| Compound | Space group | Functional | Result | measured |
|---|---|---|---|---|
| trigonal manganese nickel oxide Mn$_{2}$NiO$_{3}$ | #164 | DFT (PBEsol) | volume 9.8 Å³/atom | - |
| cadmium telluride CdTe | - | DFT-LDA | shear modulus (Hill average) 15.32 GPa; Young's modulus (Hill average) 41.39 GPa; elastic constant C11 58.46 GPa; elastic constant C12 40.05 GPa; elastic constant C44 21.56 GPa | shear modulus 14.2 GPa, Young's modulus 36.52 GPa (cubic), C11 55.7 GPa (zincblende, 77 K), C12 37.4 GPa (293 K), C44 20.61 GPa (zinc blende, 77 K) |
| orthorhombic cobalt arsenide CoAs | #62 | SevenNet-l3i5 (machine-learned potential) | bulk modulus 155 GPa | bulk modulus 123 GPa (MnP-type orthorhombic, high-pressure diffraction) |
| tetragonal barium strontium tin oxide BaSr$_{2}$Sn$_{3}$O$_{9}$ | #123 | optB88-vdW | volume 14.3 Å³/atom | - |